First-principles data

PBEsol predicts that Ta2Nb2C3 [Cm] has an average volume per atom of 12.2 A^3/atom.
PBE predicts that Ce₂O₂Te [I4/mmm] (remark: doubtful) has a DOS within ~0.2 eV of E_F of 2.994 states/eV per atom.
PBE predicts that the (0001) face of hexagonal close-packed Zr (7.8 Å thick film) has a DOS within ~0.2 eV of E_F of 1.762 states/eV per atom.
PBE predicts that Sc₄O₃SeS₂ [C2] has a hole eff. mass (directional harmonic avg.) of 0.691 mₑ, a Voigt–Reuss–Hill shear modulus of 42.73 GPa, a Hill-averaged Young's modulus of 113.4 GPa, a max. Γ phonon freq. (computed cell) of 433.4 cm-1, an energy relative to the composition-weighted average of Sc₄O₃S₃ and Sc₄O₃Se₃ in their R32 forms of 1.939 meV atom⁻¹ and a Poisson's ratio ν_H in the Hill approximation of 0.327.
PBEsol predicts that a neutral aluminum monovacancy (VAl) (site 5 of 5) in Al₁₀MoW [P312] (36-atom cell, chemical potentials of the pure elements) has a formation energy E_f of 2.17 eV.
LDA predicts that the (010) face of MgSnO₂ [P2₁/m] (7.0 Å thick film) has an E_vac − E_CBM of 3.21 eV.
PW91 gives the (001) face of delta-HfN (11.2 Å thick film) a DOS within ~0.2 eV of E_F of 0.316 states/eV per atom.
optB88-vdW predicts that the (001) face of Ta₃N₅ [Cmcm] (15.4 Å thick film) has an ionization energy of 4.81 eV. Experiment gives Ta3N5 (orthorhombic, Cmcm) an ionisation energy of 6.2 eV (nanostructure, UPS).
RPBE gives the (11-20) surface of CuInTe2 [P3m1] (6.6 Å film) (remark: doubtful: it includes the strain energy of another functional's geometry) a specific surface energy of 0.13 J m⁻².
PBE0@PBE gives CdS [I-4m2] (under -0.5% of biaxial strain in the (001) plane) a calculated largest eigenvalue gap in the neighborhood of the Fermi level of 2.596 eV and a calculated occupied-unoccupied gap of 2.596 eV. In experiments on unstrained CdS (greenockite, P63mc), the band gap is 2.4 eV.
PBEsol gives a (0001) thin film of SnMg₃ (thickness ~10 Å, Zn replacing the outermost Mg atoms) an electron work function of 4.31 eV.
PBE gives the (010) face of orthorhombic CoTe₂ [Pnnm] (9.4 Å thick film) an average nearest-neighbor distance ⟨d_NN⟩ of 2.524 angstrom, a slab thickness d between the centres of the outermost atoms of 8.239 angstrom and a minimum interatomic distance of 2.467 angstrom.
PBE predicts that the (001) face of thenardite (Na₂SO₄) [Fddd] (12.5 Å thick film) has an average nearest-neighbor distance ⟨d_NN⟩ of 1.747 angstrom, a slab thickness d between the centres of the outermost atoms of 11.11 angstrom and a minimum interatomic distance of 1.496 angstrom.
optB88-vdW predicts that a sheet of 2H-WTe2 [P63/mmc] (1 layer) has a calculated E_g^dir of 1.102 eV.
r²SCAN gives a sheet of GeS2 [P42/nmc] (1 layer) a calculated E_g^dir of 2.053 eV.
HSE06@PBE predicts that a (0001) film of SiO2 (about 9 Å thick) has an ionization energy of 9.75 eV.
PBEsol predicts that the (110) face of BiLiMg [F4̄3m] (6.9 Å thick film) has an average nearest-neighbor distance ⟨d_NN⟩ of 2.746 angstrom, a slab thickness d between the centres of the outermost atoms of 6.628 angstrom and a minimum interatomic distance of 2.670 angstrom.
AM05 gives AlRu₂Ge [P4/mmm] a compression modulus of 240 GPa.
PBEsol predicts that IrNiGeSi [Pmm2] has an E_f of -0.42 eV per atom.
rVV10 predicts that BaMnAu2 [P4/mmm] has a DOS within ~0.2 eV of E_F of 0.642 states/eV per atom, an average Fermi velocity of 4.762 10⁵ m/s, a near-E_F spin polarization of -42.32 % and a maximum local spin moment of 3.899 μB.
PBE predicts that the (11-20) surface of InAlAsBi [R3m] (11.2 Å film) has an ionization energy of 4.56 eV.
PBEsol gives the (101̄0) face of 2H-GaSb (7.5 Å thick film) an ionization energy of 4.59 eV. When GaSb (F-43m) is measured, the ionisation energy is 4.76 eV.
PBE gives the (101) face of In₂Zn [I4/mcm] (4.4 Å thick film) an electron work function of 3.98 eV.
SevenNet-0 (machine-learned potential) gives Bi4O4TeSe [Cmmm] a Voigt–Reuss–Hill shear modulus of 29.41 GPa, a Hill-averaged Young's modulus of 77.44 GPa, a max. Γ phonon freq. (computed cell) of 418.6 cm-1, an energy relative to the composition-weighted average of Bi₂O₂Se and Bi₂O₂Te in their I4/mmm forms of 5.522 meV atom⁻¹, a Poisson's ratio ν_H in the Hill approximation of 0.317 and a longitudinal sound velocity v_l (polycrystalline) of 3.448 km/s.
PET-OMat-S (machine-learned potential) predicts that In3AlGa2N6 [Cm] has a longitudinal sound velocity v_l (polycrystalline) of 6.354 km/s, a v_t (polycrystal) of 3.564 km/s and an elastic-constant Debye temperature T_D of 495.1 K.
PET-OMat-S (machine-learned potential) gives Pt3Te2 [I4/mmm] (remark: doubtful: it includes the strain energy of another functional's geometry) an E_f of -0.09 eV per atom.
PBE gives the (112̄0) face of NaK₂Cl₃ [P3̄m1] (4.3 Å thick film) an E_vac − E_CBM of 1.61 eV.
PBEsol predicts that the (311) face of Cu (10.8 Å thick film) has a DOS within ~0.2 eV of E_F of 0.293 states/eV per atom.
PBEsol gives the (001) face of scheelite-type WPbO₄ [I4₁/a] (6.0 Å thick film) an E_vac − E_CBM of 3.48 eV.
PBEsol gives a (0001) thin film of TiMgO₃ (roughly 9 angstroms thick) an ionization energy of 6.00 eV.
LDA predicts that bismuth incorporated on the selenium sublattice (BiSe) (site 3 of 3) in SnGeSSe₃ [P3m1] (site fraction 1/12) has a calculated occupied-unoccupied gap of 0.000 eV.
PBEsol predicts that the (010) face of SnIn [C2/m] (10.2 Å thick film) has an electron work function of 4.03 eV.